At the WC level, NbWAl10 in R-3 (remark: doubtful: it includes the strain energy of another functional's geometry) shows a ΔH_f of -0.20 eV per atom.
According to DFT (PBEsol), ordered Zr₀.₂₅Hf₀.₇₅Si in Cmc2₁ (Cmc21 order with 40% unlike pairs) has a ΔH_f of -0.93 eV per atom.
According to r2SCAN meta-GGA, Fe₅CoPtNi in P4/mmm (remark: doubtful: it includes the strain energy of another functional's geometry) has a ΔH_f of -0.08 eV per atom.
According to PET-MAD-S 1.6 (machine-learned potential), TiNbCGe in R3m has a ΔH_f of -0.72 eV per atom.
At the PET-OMat-S (machine-learned potential) level, TaNiSi in F4̄3m shows a ΔH_f of -0.33 eV per atom.
As measured, TaS2 (P63/mmc) has a formation enthalpy of -354 kJ/mol (powder, Kubaschewski's thermochemical tables). According to PBE+D3(BJ), TaS₂ in R3̄m has a ΔH_f of -1.14 eV per atom.
According to DFT (PBEsol), MoPb₂ in P6₂22 has a ΔH_f of 0.67 eV per atom.
According to PET-OMat-S (machine-learned potential), In₂AlB₃As₆ in P6̄ (remark: doubtful: it includes the strain energy of another functional's geometry) has a ΔH_f of 0.43 eV per atom.
According to DFT-LDA, YSiGeTaO₈ in I4̄m2 has a ΔH_f of -3.01 eV per atom.
According to PBE+U, Cr₂OsO₆ in P4₂/mnm has a ΔH_f of -1.95 eV per atom.
According to r2SCAN meta-GGA, Ti₄W₂AlSn in R3̄m (remark: doubtful: it includes the strain energy of another functional's geometry) has a ΔH_f of -0.24 eV per atom.
At the PBE+D3(BJ) level, BiNbC₂ in P6₃mc shows a ΔH_f of 0.77 eV per atom.
At the DFT (PBE) level, K2NiF4 in I4/mmm (remark: not the ground state) shows a ΔH_f of -2.33 eV per atom.
At the r2SCAN meta-GGA level, NaAg₃Li₄S₄ in P4̄3m (remark: doubtful: it includes the strain energy of another functional's geometry) shows a ΔH_f of -0.92 eV per atom.
At the DFT (PBEsol) level, Au4Co5Sn3 in P3m1 shows a ΔH_f of 0.18 eV per atom.
When TaN (phase not stated) is measured, the formation enthalpy is -58.2 kcal/mol (298 K). According to DFT (PBEsol), TaN in P6₃/mmc has a ΔH_f of -1.12 eV per atom.
According to r2SCAN meta-GGA, KScHf₂O₆ in Amm2 has a ΔH_f of -3.45 eV per atom.
According to DFT (PBE), NbTaTi₆Si₈ in Pmm2 (remark: doubtful: it includes the strain energy of another functional's geometry) has a ΔH_f of -0.47 eV per atom.
According to DFT-LDA, PbSrHfTiO₆ in F4̄3m has a ΔH_f of -3.15 eV per atom.
According to PBE+U, CsZnCrF₆ in Imma has a ΔH_f of -2.98 eV per atom.
According to SevenNet-0 (machine-learned potential), ordered Sn₀.₅Si₀.₅O₂ in I4₁md has a ΔH_f of -2.02 eV per atom.
At the TPSS level, NbHg in Pmma (remark: doubtful: it includes the strain energy of another functional's geometry) shows a ΔH_f of 0.20 eV per atom.
According to DFT (PBEsol), Cs₂AuO₄ in I4/mmm (remark: doubtful) has a ΔH_f of -0.50 eV per atom.
In experiments on AgInTe2 (I-42d), the formation enthalpy is -115.1 kJ/mol (powder, 298 K, solid-state EMF at 420-489 K). At the r2SCAN+D4 level, AgInTe2 in I-42d shows a ΔH_f of -0.35 eV per atom.